As measured, BN (zincblende, F-43m) at ambient pressure has a band gap of 6.4 eV (300 K, indirect). Within GGA-PBE, c-BN (P = 3 GPa) is found to have a calculated band gap of 4.5 eV. monoclinic TiMoCN (Cm) was studied in DFT-LDA, where its average volume per atom equals 10 Å3/atom. Within HSE06@PBE, monoclinic ZrSi₂N₄ (P2₁/m) is found to have a calculated minimum direct energy gap of 3.285 eV. Within GGA-PBE, a 2D sheet of MgO (magnesium oxide) is found to have a formation energy per atom of -2.3 eV atom⁻¹. When Ta2O5 (phase not stated) is measured, the band gap is 4.0 eV. Within HSE, B-Ta₂O₅ (C2/c) is found to have a calculated band gap of 4.5 eV. Experiment gives unstrained ZnS (F-43m) a highest zone-centre phonon of 277 cm⁻¹ (Raman scattering at room temperature). wurtzite ZnS (uniaxial ε_[0001] = +2.25%, ε⊥ = 0) was studied in PET-OMat-S+D3(BJ) (machine-learned potential) (remark: without LO-TO splitting), where its highest-frequency Γ mode without LO–TO splitting equals 321 cm^-1. orthorhombic TiV₂NbSi₈ (titanium vanadium niobium silicide) (Pmm2) (under biaxial strain of +2% in the (001) plane, other dimensions fixed) was studied in r²SCAN, where its mean density of states in a window of roughly ±0.4 eV centred on EF equals 0.492 states/eV per atom and its half-trace of the in-plane stress tensor (compression negative) equals 7.694 GPa. Within r²SCAN, trigonal CdZnTe₂ (cadmium zinc telluride) (P3m1) is found to have a density ρ of 5.647 g cm⁻³, a mean distance to the closest neighbouring atom of 2.713 Å, an a of 4.464 Å, a c lattice constant of 14.76 Å and a Te-site bond length averaged over the 4 nearest neighbours of 2.747 Å. Within r²SCAN, CuPt-ordered In₂PAs ((101̄0) biaxial strain, ε = +3%) (remark: doubtful: the gap is so narrow that the bands may be crossed or inverted) is found to have a calculated band gap of 0.1 eV. antifluorite Na₂S (Fm3̄m) ((001) biaxial strain, ε = +0.5%) was studied in PET-OMat-S+D3(BJ) (machine-learned potential), where its strain-induced change in total energy equals 0.220 meV atom⁻¹ and its half-trace of the in-plane stress tensor (compression negative) equals 0.312 GPa. HfZrSi2 (P21/m) (-0.5% biaxial strain in the (001) plane) was studied in CHGNet 0.3.0 (machine-learned potential), where its average volume per atom equals 17 Å3/atom. Within revPBE, Cr2CN (P-6m2) (+2.4% biaxial strain in the (10-10) plane) is found to have a calculated band gap of 0.0 eV. CoNi2WO6 (R3) (at 6 GPa) was studied in PBEsol+U, where its net magnetization equals 0.3 Bohr magnetons per atom. As measured, Rb2Se (Fm-3m) has a density of 3.22 g/cm³ and a = 8.01 Å (quoted from the D'Ans-Lax handbook). antifluorite Rb₂Se (Fm3̄m) was studied in GGA-PBEsol, where its density ρ equals 3.295 g cm⁻³, its mean distance to the closest neighbouring atom equals 3.446 Å, its a equals 7.957 Å and its Se-site bond length averaged over the 8 nearest neighbours equals 3.446 Å. InB5N4P2 (Amm2) was studied in GFN1-xTB (tight binding), where its lowest ω_opt(Γ) (< 0 if imaginary) equals -345.4 cm^-1. trigonal Ga₄Te₃Se (P3m1) ((0001) biaxial strain, ε = +1.5%) was studied in HSE06@PBE, where its calculated minimum direct energy gap equals 0.269 eV. orthorhombic In₂AlN₃ (indium aluminum nitride) (Immm) (fixed Sc₂AlN₃ cell) was studied in optB88-vdW, where its calculated minimum direct energy gap equals 1.678 eV. In the lab, CO2 (Pa-3) shows a volume of 14.82 Å³/atom (150 K, diffraction). hexagonal CO₂ (P6₄22) was studied in GGA-PBEsol, where its average volume per atom equals 8 Å3/atom. Within PET-MAD-S 1.6 (machine-learned potential), TaNb3As2P2 (Pmm2) (-3.6% biaxial strain in the (001) plane) is found to have a strain-induced change in total energy of 44.38 meV atom⁻¹ and a half-trace of the in-plane stress tensor (compression negative) of -12.44 GPa. orthorhombic CuGaSSe (Ama2) was studied in PET-OMAD-S (machine-learned potential), where its G_Hill equals 28.33 GPa, its polycrystalline Young's modulus (Hill) equals 75.08 GPa, its highest phonon frequency at q = 0 for the cell used in the calculation equals 331.2 cm^-1, its ΔE relative to the I212121 configuration equals 37.61 meV atom⁻¹, its ν (Hill average) equals 0.325 and its polycrystalline longitudinal elastic wave velocity vl equals 4.627 km s⁻¹. Within RPBE, tetragonal Sr₂HfSnO₆ (strontium hafnium tin oxide) (I4/m) is found to have a calculated minimum direct energy gap of 4.400 eV. Within PBE+D3(BJ), trigonal Ga₂SeS (P3m1) is found to have a density ρ of 4.496 g cm⁻³, a mean distance to the closest neighbouring atom of 2.419 Å, an a of 3.696 Å and a Ga-site bond length averaged over the 4 nearest neighbours of 2.429 Å. In experiments on Bi (R-3m), the volume is 35.38 Å³/atom (diffraction). rhombohedral Bi (R3̄m) was studied in GGA-PBE, where its average volume per atom equals 37 Å3/atom. Within SevenNet-0 (machine-learned potential), TiNbGeSi3 (C2) is found to have a formation energy per atom of -0.5 eV atom⁻¹.